First-principles data

Q: What does r2SCAN, by a search for non-collinear orders give for low-temperature phase MnBi in No. 194?
A: The net magnetic moment (non-collinear calculation) is 3.95 μB per formula unit.

Task: estimate the r2SCAN+rVV10 result for CaZn2N2 in P-3m1.
Answer: cell volume per atom 12.1 Å^3/atom

Q: What does DFT (r2SCAN) give for Ti2Rh6B in P4/mmm?
A: The cell volume per atom is 13.5 Å^3/atom.

Task: estimate the DFT-PBE result for LiLa₂Pt₃ in No. 166.
Answer: density 12.14 g/cm³, energy relative to competing phases 65 meV/atom, cohesive energy 5.37 eV/atom and N(E_F) 0.66 per eV per atom

Task: estimate the DFT (r2SCAN) result for Ca₉Ge in No. 139.
Answer: maximum local magnetic moment 0.09 μB, net magnetization 0.06 T, magnitude of the spin polarisation P at the Fermi energy 30 % and E(lowest non-FM order) − E(FM) 11.3 meV per magnetic atom

Q: What does DFT (r2SCAN) give for GdYH4 in P4/mmm?
A: The density is 5.76 g/cm³, the energy relative to competing phases is 1 meV/atom, the cohesive energy is 3.68 eV/atom and the N(E_F) is 0.23 per eV per atom.

Task: estimate the DFT (r2SCAN) result for TeSeO3 in Pnma.
Answer: density 5.63 g/cm³, energy relative to competing phases 261 meV/atom and cohesive energy 3.26 eV/atom

Q: What does DFT (r2SCAN) give for GeTa₃Se₆ in No. 193?
A: The density is 8.11 g/cm³, the energy relative to competing phases is 52 meV/atom, the cohesive energy is 5.09 eV/atom and the N(E_F) is 0.30 per eV per atom.

Q: What does an optimally tuned hybrid (PBE-based) give for MgHfO₃ in No. 161?
A: The tuned SR EXX fraction is 29.7 % and the second central moment of the Wannier function used in the tuning procedure is 0.99 Å².

As measured, KAsF6 (R-3) has a volume of 14.17 Å³/atom (291 K, diffraction).
Task: estimate the hybrid DFT (HSE06) result for KAsF₆ in No. 163.
Answer: cell volume per atom 18.5 Å^3/atom

Q: What does r2SCANh give for BeClF in P41?
A: The enthalpy of formation is -2.56 eV/atom.

Q: What does r2SCAN+rVV10 give for K₂Ba₃Se₆ in No. 25?
A: The cell volume per atom is 34.2 Å^3/atom.